First-principles data

We ran DFT (PBEsol) on alpha-quartz SiO2 (under biaxial strain of +1.5% in the (11-20) plane) and found that its V/N is 13.2 Å^3/atom. As measured, unstrained SiO2 (P3221) has a volume of 12.55 Å³/atom (diffraction).
When GeSiO4 [No. 65] (constrained to the TiSiO4 lattice) is calculated with RPBE, the computed smallest valence-to-conduction band gap at the same k-point is 2.231 eV.
When Fe3Co10Pt [No. 156] is calculated with EAM (force field), the V/N is 11.4 Å^3/atom.
When SnPbSi2O8 [No. 6] is calculated with TPSS, the electron band mass is 0.29 m_0.
When CuCrHfSe4 [No. 10] (ε_[001] = +2%, uniaxial) is calculated with DFT (PBE), the largest single-site spin moment (m_max) is 2.655 μ_B.
When zinc-blende ZnSe [No. 216] (under biaxial strain of -1% in the (111) plane) is calculated with DFT (PBE), the a-axis lattice constant is 5.711 Å, the ρ is 5.150 g/cm^3, the mean nearest-neighbour distance is 2.470 Å, the minimum first-shell distance around Se is 2.470 Å, the maximum first-shell bond length around selenium is 2.481 Å and the out-of-plane strain ε_⊥ for the (111) orientation is 0.619 %. Experimentally, unstrained ZnSe (F-43m) has a = 5.668 Å (300 K). Experimentally, unstrained ZnSe (sphalerite, F-43m) has a density of 5.28 g/cm³.
When A-type Gd2O3 (+1% biaxial (0001) strain at constant perpendicular cell length) is calculated with DFT (PBEsol), the mean nearest-neighbour distance is 2.317 Å, the minimum first-shell distance around Gd is 2.246 Å and the maximum first-shell bond length around gadolinium is 2.602 Å.
When SnSiC2 [P3m1] is calculated with DFT (PBEsol), the lowest zone-center optical phonon frequency (negative if imaginary) is 82.90 cm^-1.
We ran HSE06@PBE on LiAgIn2Se4 [No. 82] and found that its computed E_gap is 1.69 eV.
We ran DFT (PBE) on Al4P3As [Cm] and found that its harmonic mean of the directional hole effective masses is 0.318 m_0.
When a two-dimensional structure of TiSSe (constrained to the HfSSe lattice) is calculated with LDA+SOC (remark: doubtful), the VBM depth below vacuum is 5.75 eV.
When L10 MnGa [No. 123] (pressure: 3 GPa) is calculated with DFT (r2SCAN), the net magnetic moment μ is 1.41 μ_B/atom.
When ZnIn2 [No. 140] is calculated with AM05, the mean density of states in a window of roughly ±0.2 eV centred on E_F is 0.357 states/eV per atom.
When C15 NaAu2 (under biaxial strain of -0.5% in the (001) plane) is calculated with DFT (r2SCAN), the V/N is 20.1 Å^3/atom. In the lab, unstrained NaAu2 (Fd-3m) shows a volume of 20.16 Å³/atom (diffraction).
When a two-dimensional structure of CrAsSe4 (ε_biax = -3% in plane) is calculated with DFT (LDA), the work function Φ is 5.40 eV.
When NdGeSi [No. 74] (under biaxial strain of -4.5% in the (001) plane) is calculated with PET-OMat-S (machine-learned potential) (remark: doubtful: it relaxed to a cell whose proportions differ from the given one's by over 8%), the strain energy per atom is 30.01 meV/atom and the mean in-plane stress σ_∥ (positive = tensile) is -5.698 GPa.